Calculated properties

| Formula | Space group | Method | Average volume per atom [Å³/atom] | experimental value |
|---|---|---|---|---|
| orthorhombic AlTaO4 | Cmc21, no. 36 | SevenNet-l3i5 (machine-learned potential) | 12 | AlTaO4 (C2/m): volume 11.73 Å³/atom (diffraction) |
| monoclinic Ag3VO4 | - | PET-OMat-S (machine-learned potential) | 15 | volume 14.58 Å³/atom (100 K, diffraction) |
| monoclinic NiFe | C2/m, no. 12 | MACE-MPA-0 (machine-learned potential) | 11 | NiFe (P4/mmm): volume 11.49 Å³/atom (diffraction) |
| cubic BN | F-43m, no. 216 | PET-OMAD-S (machine-learned potential) | 6 | volume 5.91 Å³/atom (diffraction) |
| hexagonal ScZn2Te3H | P-6m2, no. 187 | DFT (PBEsol) | 20 | - |
| monoclinic Cd2SSe | Cm, no. 8 | MACE-MPA-0+D3(BJ) (machine-learned potential) | 27 | - |
| cubic Cs3SF | Pm-3m, no. 221 | r2SCAN+D4 | 36 | - |
| CdSiCl6 | R3 | rev-vdW-DF2 | 24 | - |